First-principles data

[MN12-SX] BaSr3Zr4O12 (space group Amm2): calculated smallest direct gap = 5.271 eV
[MS2] orthorhombic Cs2Na2HfSe4 (space group C222), keeping the Cs2Na2HfTe4 lattice: calculated smallest direct gap = 2.968 eV
[GW (G0W0 from r2SCAN)] triclinic C8H10ClNO (space group P-1): calculated smallest direct gap = 5.500 eV
[GW (G0W0 from PBEsol)] rhombohedral Tl3AsSe3 (space group R3m), uniaxial strain ∥ [1-100]: +0.75%: calculated smallest direct gap = 0.705 eV; vs measured: unstrained Tl3AsSe3 (R3m): band gap 1.3 eV
[HSE12] tetragonal BaSiN2 (space group I-42d): calculated smallest direct gap = 4.001 eV, m_h* (harmonic average over directions) = 0.714 m_0; vs measured: BaSiN2 (Cmce): optical gap 4.1 eV (roughly, at an unstated temperature)
[rev-vdW-DF2] trigonal MoSeTe (space group P-3m1): calculated smallest direct gap = 0.486 eV
[DFT (PBEsol)] orthorhombic LaInOSe2 (space group Aem2): calculated smallest direct gap = 0.844 eV
[HSE12s] rhombohedral Y2Al3BN6 (space group R3): calculated smallest direct gap = 3.962 eV
[LC-ωPBE] orthorhombic MgZn4Se4Te (space group Imm2), (001)-plane biaxial strain: -3.6% (remark: doubtful: the k-mesh, or the interpolation on it, may be too coarse): calculated smallest direct gap = 8.393 eV
[AK13] rhombohedral Y3ScO6 (space group R3): calculated smallest direct gap = 5.420 eV
[DD-r2SCANH] orthorhombic PbTi2SnO6 (space group Amm2): calculated smallest direct gap = 2.902 eV
[evGW0@r2SCAN] cubic Ar (space group Fm-3m), pressure: 4 GPa: calculated smallest direct gap = 14.02 eV; vs measured: Ar (fcc, Fm-3m) at ambient pressure: band gap 14.2 eV